Simulation summary

| formula | space group | method | result | measured |
|---|---|---|---|---|
| orthorhombic KCaI₃ | Cmcm | HSE06 | calculated smallest direct gap 4.77 eV | - |
| double perovskite Pb₂MgTeO₆ | R3̄ | r²SCAN | calculated smallest direct gap 3.59 eV | - |
| tetragonal CaTh(AsO₄)₂ | I4̄m2 | HSE06 | calculated smallest direct gap 6.06 eV | - |
| Ba3TeO6 | P21/c | r²SCAN | calculated smallest direct gap 4.09 eV | - |
| monoclinic LiYO₂ | - | HSE06 | calculated smallest direct gap 5.86 eV | - |
| hexagonal Ta₃SeI₇ | P6₃mc | HSE06 | calculated smallest direct gap 1.26 eV | - |
| monoclinic Hg₂I₂ClF | Cm | HSE06+D3 | calculated smallest direct gap 3.10 eV; ρ 6.41 g cm⁻³; energy above the lowest-energy combination of other phases 56 meV/atom | - |
| YAB (YAl₃(BO₃)₄) | R32 | r2SCAN+rVV10 | calculated smallest direct gap 6.14 eV | optical gap = 7.5 eV (ultraviolet transmission cutoff) |
| Li3SbS3 | R3m | HSE06 | calculated smallest direct gap 3.64 eV; ρ 2.86 g cm⁻³; energy above the lowest-energy combination of other phases 40 meV/atom | - |
| SbI3 | R-3c | HSE06 | calculated smallest direct gap 1.19 eV | SbI3 (R-3): band gap = 2.2 eV |
| monoclinic Na₂ZnSiTe₄ | C2 | HSE06 | calculated smallest direct gap 2.49 eV | - |
| monoclinic LiAsSe₂ | Cc | HSE06 | calculated smallest direct gap 1.24 eV | optical gap = 1.06 eV (at an unstated temperature) |
| cubic K₂CaBeF₆ | Fm3̄m | r²SCAN | calculated smallest direct gap 8.21 eV | - |
| rhombohedral Sn₂P₂S₆ | R3̄ | HSE06+D3 | calculated smallest direct gap 2.26 eV; ρ 3.56 g cm⁻³; energy above the lowest-energy combination of other phases 74 meV/atom | Sn2P2S6 (Pc): density = 3.54 g/cm³ (298 K) |
| monoclinic Mg₂TaN₃ | Cc | r²SCAN | calculated smallest direct gap 2.02 eV | - |
| monoclinic YCu₂ScTe₄ | P2/m | HSE06 | calculated smallest direct gap 0.77 eV; ρ 5.66 g cm⁻³; energy above the lowest-energy combination of other phases 23 meV/atom | - |
| rhombohedral K₄CdAs₂ | R3̄m | HSE06 | calculated smallest direct gap 1.37 eV | - |
| orthorhombic Zn₂GeSe₂S₂ | Fmm2 | HSE06 | calculated smallest direct gap 3.05 eV | - |
| cubic KCaF₃ | Pm3̄m | HSE06 | calculated smallest direct gap 8.61 eV | KCaF3 (Pnma): band gap = 10.86 eV |
| triclinic As₂Te₃O₁₁ | P1̄ | r2SCAN+D4 | calculated smallest direct gap 3.84 eV | - |
| hexagonal CsLuSn₂O₆ | P6₃/mcm | HSE06 | calculated smallest direct gap 4.59 eV | - |
| CsInSi2S6 | I4/mcm | HSE06 | calculated smallest direct gap 3.01 eV | - |
| HgAl2S4 | I-4 | HSE06+D3 | calculated smallest direct gap 3.38 eV; ρ 4.21 g cm⁻³; energy above the lowest-energy combination of other phases 45 meV/atom | density = 4.11 g/cm³ (tetragonal, chalcopyrite type, X-ray density) |
| Li2BiSbS4 | C2 | HSE06 | calculated smallest direct gap 0.94 eV; ρ 4.62 g cm⁻³ | - |
| orthorhombic BeSiF₆ | Imm2 | r²SCAN | calculated smallest direct gap 8.14 eV | - |
| tetragonal Cu₂CrSnS₄ | I4̄2m | HSE06 | calculated smallest direct gap 1.35 eV | - |
| monoclinic K₂HfSe₃ | C2/m | HSE06 | calculated smallest direct gap 3.02 eV | - |
| cubic PaNpO₆ | Fm3̄m | GGA-PBEsol | calculated smallest direct gap 0.88 eV | - |
| VO | Pmmn | HSE06 | calculated smallest direct gap 3.56 eV | - |
| tetragonal LiBiTe₂ | P4mm | r²SCAN | calculated smallest direct gap 0.90 eV | - |
| monoclinic ZrICl | C2/m | HSE06 | calculated smallest direct gap 1.06 eV | - |
| orthorhombic AgCd₂InS₄ | Pmn2₁ | r²SCAN | calculated smallest direct gap 1.25 eV | - |